Computed values

crystal	space group	theory	computed band gap [eV]	expt.
TaO(PO4)	Pnma	HSE06	4.60	-
KMg$_2$Cd$_2$As$_3$ (potassium magnesium cadmium arsenide)	#166	r2SCAN	0.61	-
YGaSe$_3$ (yttrium gallium selenide)	#36	HSE06+D3	2.09	-
Ni2PtSi	I4/mcm	PBE	0.00	-
CaTe$_3$ (calcium telluride)	#164	r2SCAN+rVV10	0.19	-
thortveitite-type Y$_2$Si$_2$O$_7$	-	HSE06	6.59	-
2H-LiNbS$_2$	#194	G0W0 with spin-orbit coupling	1.15	-
c-BN	-	HSE06	5.80	band gap = 6.4 eV (cubic)
PbCl2-type ThS$_2$	-	HSE06	1.77	-
RbGa3	I-4m2	HSE06	0.57	-
HeCs2PdI6	Fm-3m	HSE06	1.07	-
KBiS2	R-3m	HSE06	2.10	band gap = 1.55 eV (powder, diffuse reflectance)
AgHgAlSe$_3$ (silver mercury aluminum selenide)	#20	HSE06	1.93	-
NaLi3S2	P4/nmm	HSE06	4.41	-
RbSnCl$_3$ (rubidium tin chloride)	#63	HSE06	3.09	-
BaSrHf2O6	Imm2	GW (G₀W₀@r2SCAN)	6.04	-
Ni2PtGe	I4/mcm	PBE	0.00	-
Hg$_2$InSe$_3$I	#1	r2SCAN+rVV10	0.84	-
BaAg$_4$Te$_3$ (barium silver telluride)	#123	HSE06	0.83	-
Zn$_2$SnGeAs$_4$	#82	r2SCAN	0.44	-
Cs$_2$ClF$_3$	#107	HSE06	5.05	-
InGaSe$_2$S	#9	r2SCAN	1.34	-
Na$_2$AlBS$_4$	#82	r2SCAN	4.16	-
BaPbS$_2$ (barium lead sulfide)	#166	G0W0 with spin-orbit coupling	2.43	-
BaNb$_5$O$_8$ (barium niobium oxide)	#83	r2SCAN	0.00	-
Tc2O5F4	P-1	HSE06	3.40	-
KLiS (potassium lithium sulfide)	#129	r2SCAN	3.74	-
Hf3Pb	I4/mmm	r2SCAN	0.00	-
Ba$_3$Ga$_3$VSi$_2$O$_{14}$	#150	r2SCAN	2.22	-
Fe$_2$Se$_3$ (iron selenide)	#9	HSE06	1.60	-
InF3	Imma	HSE06	6.32	InF3 (R-3c): band gap = 8.2 eV
CsCuI$_4$ (cesium copper iodide)	#8	r2SCAN+rVV10	0.00	-